{"compound": "Mg2CdSnS4", "space_group": "Pmm2, No. 25", "method": "rev-vdW-DF2", "theoretical density [g/cc]": 3.418, "avg. NN distance rNN [Å]": 2.538, "unit-cell parameter a [Å]": 7.009, "b lattice parameter [Å]": 7.028, "length of lattice vector c [Å]": 4.023, "average S-site bond length (4 nearest neighbors) [Å]": 2.599}
{"compound": "In5AlP6", "space_group": "Immm, No. 71", "method": "DFT (PBE)", "theoretical density [g/cc]": 5.196, "avg. NN distance rNN [Å]": 2.658, "unit-cell parameter a [Å]": 4.587, "b lattice parameter [Å]": 7.341, "length of lattice vector c [Å]": 14.94, "d_avg (P site to first-shell neighbours) [Å]": 3.058}
{"compound": "Sc3TaO7", "space_group": "Cmmm, No. 65", "method": "DFT (PBE)", "theoretical density [g/cc]": 5.354, "avg. NN distance rNN [Å]": 2.036, "unit-cell parameter a [Å]": 7.008, "b lattice parameter [Å]": 10.12, "length of lattice vector c [Å]": 3.742, "d_avg (Sc site to first-shell neighbours) [Å]": 2.263}
{"compound": "Cu2InAlS4", "space_group": "P-3m1, No. 164", "method": "DFT (PBE)", "theoretical density [g/cc]": 3.910, "avg. NN distance rNN [Å]": 2.241, "unit-cell parameter a [Å]": 3.737, "length of lattice vector c [Å]": 13.95, "d_avg (S site to first-shell neighbours) [Å]": 2.348}
{"compound": "zinc-blende ZnS", "space_group": "F-43m, No. 216", "system": "ε_biax = +3% in the (001) plane", "method": "DFT (PBEsol)", "theoretical density [g/cc]": 4.124, "avg. NN distance rNN [Å]": 2.338, "minimum first-shell distance around S [Å]": 2.338, "longest S bond length in the first coordination shell [Å]": 2.338, "out-of-plane strain normal to (001) [%]": -3.705, "observed": "unstrained ZnS (sphalerite, F-43m): density 4.09 g/cm³"}
{"compound": "layered perovskite Sr2MoO4", "method": "DFT (PBE)", "theoretical density [g/cc]": 5.571, "avg. NN distance rNN [Å]": 2.143, "unit-cell parameter a [Å]": 3.919, "length of lattice vector c [Å]": 13.01, "average Mo-site bond length (6 nearest neighbors) [Å]": 2.015, "observed": "a = 3.917, c = 12.859 Å (K2NiF4 type, tetragonal, powder X-ray diffraction)"}
{"compound": "Ga2AlAs3", "space_group": "Cm, No. 8", "method": "DFT (PBEsol)", "theoretical density [g/cc]": 4.752, "avg. NN distance rNN [Å]": 2.451, "unit-cell parameter a [Å]": 20.76, "b lattice parameter [Å]": 4.000, "length of lattice vector c [Å]": 6.584, "lattice angle β of the conventional cell [degrees]": 90.01}
{"compound": "cubic ReO3", "space_group": "Pm-3m", "system": "+1% uniaxial strain along [001]", "method": "DFT (PBEsol)", "theoretical density [g/cc]": 7.212, "avg. NN distance rNN [Å]": 1.887, "minimum first-shell distance around Re [Å]": 1.882, "longest Re bond length in the first coordination shell [Å]": 1.903, "average lateral strain [%]": -0.080, "observed": "unstrained ReO3 (Pm-3m): density 7.43 g/cm³"}
{"compound": "Fe2CoNi", "space_group": "Pmm2, No. 25", "method": "DFT (PBEsol)", "theoretical density [g/cc]": 8.716, "avg. NN distance rNN [Å]": 2.418, "unit-cell parameter a [Å]": 2.600, "b lattice parameter [Å]": 4.048, "length of lattice vector c [Å]": 4.152, "average Co-site bond length (12 nearest neighbors) [Å]": 2.499}
{"compound": "SbTe2", "space_group": "P-3m1, No. 164", "method": "rev-vdW-DF2", "theoretical density [g/cc]": 6.604, "avg. NN distance rNN [Å]": 3.080, "unit-cell parameter a [Å]": 4.245, "length of lattice vector c [Å]": 6.074, "average Sb-site bond length (6 nearest neighbors) [Å]": 3.080}
{"compound": "NaBe2Ge2", "space_group": "P4/nmm", "method": "r2SCAN meta-GGA", "theoretical density [g/cc]": 4.034, "avg. NN distance rNN [Å]": 2.463, "unit-cell parameter a [Å]": 3.868, "length of lattice vector c [Å]": 10.25, "average Na-site bond length (16 nearest neighbors) [Å]": 3.087}
{"compound": "PdPt2NiSi4", "space_group": "Pm", "method": "r2SCAN meta-GGA", "theoretical density [g/cc]": 9.722, "avg. NN distance rNN [Å]": 2.374, "unit-cell parameter a [Å]": 5.453, "b lattice parameter [Å]": 3.521, "length of lattice vector c [Å]": 5.939, "lattice angle β of the conventional cell [degrees]": 90.08}